Calculations on Mg2H2GeO5 (Imm2, no. 44) (under +4.5% shear between [010] and [001]) with GGA-PBEsol yield a nearest-neighbor distance averaged over all atoms of 1.523 Å, a minimum first-shell coordination distance d_min of Ge of 1.741 Å and a longest Ge–X distance (X = first-shell neighbor) of 1.791 Å.
Calculations on tetragonal BaTiO3 (P4mm) (+5.4% shear strain between [110] and [001]) with GW (G₀W₀@PBE) (remark: doubtful: the cells may differ in a second way, such as a distortion that only some of them made, so their differences needn't come from the stated change) yield a theoretical band-gap energy of 3.73 eV. In experiments on unstrained BaTiO3 (P4mm), the band gap is 3.55 eV (polycrystal, optical band gap).
Calculations on NbO2 (P42/mnm) (on the lattice of VO2) with GGA-PBE yield a density of states within about 0.2 eV of the Fermi energy of 0.496 states/eV per atom.
Calculations on CsCaBr3 (P63/mmc) with GGA-PBEsol yield a hole effective mass (harmonic mean over directions) of 1.559 m_0.
Calculations on Lu2Si2O7 (C2/m, no. 12) with GGA-PBEsol yield a hole effective mass (harmonic mean over directions) of 2.748 m_0.
With GGA-PBE, we obtain for NbWMo2 (Cmm2, no. 35) (uniaxial strain ∥ [100]: -3%) a density of states within about 0.2 eV of the Fermi energy of 0.483 states/eV per atom, an avg. Fermi velocity v_F of 7.100 10⁵ m/s, an elastic strain energy of 18.44 meV per atom and an applied uniaxial stress (σ > 0 for tension) of -11.91 GPa.
With GGA-PBEsol, we obtain for Co2Ni2SiGe (Pm, no. 6) (uniaxial strain ∥ [001]: +0.75%) a longest Co–X distance (X = first-shell neighbor) of 2.782 Å and a ⟨ε_⊥⟩ of -0.254 %.
Calculations on Fe3Rh4In (Pmmm) with LDA yield a magnetic moment per atom of 1.54 μB per atom.